DFT results

[LAK] hexagonal FeMnGe (No. 194): density of states N(E) averaged over approximately EF ± 0.2 eV = 0.958 states/eV per atom, spin polarisation of the electronic states near the Fermi level = -67.48 %, largest local magnetic moment (spin contribution) = 3.338 Bohr magnetons
[LDA] hexagonal Mo2TaCN2 (No. 187), at the lattice parameters of TaNb2CN2: density of states N(E) averaged over approximately EF ± 0.2 eV = 0.326 states/eV per atom
[PBE] hexagonal BiSnMn6 (No. 187), -3% (11-20) biaxial strain (remark: doubtful): density of states N(E) averaged over approximately EF ± 0.2 eV = 0.806 states/eV per atom, spin polarisation of the electronic states near the Fermi level = 10.81 %
[LDA] CuAu-type PtNi: density of states N(E) averaged over approximately EF ± 0.2 eV = 1.861 states/eV per atom, Fermi-surface average of vF = 2.921 10⁵ m/s, spin polarisation of the electronic states near the Fermi level = -20.36 %, largest local magnetic moment (spin contribution) = 0.407 Bohr magnetons; vs experimental value: Ni0.5Pt0.5 (alloy, Fm-3m): ordered moment 0.28 μB (for Ni, magnetic diffuse neutron scattering)
[PBEsol] trigonal SnPdNiAu (No. 156), -2.4% (11-20) biaxial strain: density of states N(E) averaged over approximately EF ± 0.2 eV = 0.508 states/eV per atom, Fermi-surface average of vF = 4.737 10⁵ m/s, energy difference ΔE with respect to the unstrained lattice = 6.352 meV/atom, mean biaxial stress (tension positive) = -2.554 GPa
[PBEsol] cubic ordered Nb0.75Ta0.25N (No. 221) (remark: doubtful): density of states N(E) averaged over approximately EF ± 0.2 eV = 0.412 states/eV per atom
[LDA] MoReS4, sheet, +1.5% biaxial strain in its plane: density of states N(E) averaged over approximately EF ± 0.2 eV = 0.525 states/eV per atom, energy difference ΔE with respect to the unstrained lattice = 4.759 meV/atom, avg. in-plane σ2D (tension > 0) = 1.642 N/m
[WC] TaNb2B2 (P4/mbm): density of states N(E) averaged over approximately EF ± 0.2 eV = 0.274 states/eV per atom
[GFN1-xTB (tight binding)] PbSi3C2Ge2 (Cmm2), -1% uniaxial strain along [001]: density of states N(E) averaged over approximately EF ± 0.2 eV = 0.257 states/eV per atom, energy difference ΔE with respect to the unstrained lattice = 0.695 meV/atom, σ_uniaxial (tensile > 0) = -1.099 GPa
[PBE] Ni2MnGa (Fm-3m), +0.5% biaxial strain in the (001) plane: density of states N(E) averaged over approximately EF ± 0.2 eV = 0.693 states/eV per atom, Fermi-surface average of vF = 4.170 10⁵ m/s, spin polarisation of the electronic states near the Fermi level = -32.83 %, largest local magnetic moment (spin contribution) = 3.299 Bohr magnetons, energy difference ΔE with respect to the unstrained lattice = -0.027 meV/atom, mean biaxial stress (tension positive) = 0.017 GPa; vs experimental value: unstrained Ni2MnGa (L2_1, Fm-3m): ordered moment 3.86 μB (for Mn)
[PBEsol] trigonal Sn2Cr4CN (No. 164): density of states N(E) averaged over approximately EF ± 0.2 eV = 0.852 states/eV per atom, spin polarisation of the electronic states near the Fermi level = -16.02 %, largest local magnetic moment (spin contribution) = 0.722 Bohr magnetons
[PBE+D3(BJ)] trigonal RuSbBr6 (No. 162), at the lattice parameters of RuIrBr6: density of states N(E) averaged over approximately EF ± 0.2 eV = 0.710 states/eV per atom, spin polarisation of the electronic states near the Fermi level = -56.79 %, largest local magnetic moment (spin contribution) = 0.515 Bohr magnetons